Simulation summary

We ran r2SCAN on intermetallic RuGa<sub>2</sub>Al<sub>4</sub> (Cmcm) and found that its atomic volume is 15.6 Å³ per atom.

We ran r2SCAN on a dilute Au solute in CsCl-type TiRu and found that its heat of solution of gold on the titanium sublattice is 0.89 eV, its Ti-site substitutional solution enthalpy of Au at solute saturation is 0.89 eV, its relaxation volume of Au on the Ti site is 2.8 Å3 and its E<sub>b</sub>(Au_Ti–vacancy) is -0.31 eV.

When intermetallic RaIrGa<sub>4</sub> (Pmma) is calculated with PBEsol, the atomic volume is 21.5 Å³ per atom.

We ran r2SCAN on nickel copper antimonide (NiCuSb<sub>2</sub>) (P-3m1) and found that its atomic volume is 18.3 Å³ per atom. When it is measured, the volume is 18.26 Å³/atom (diffraction).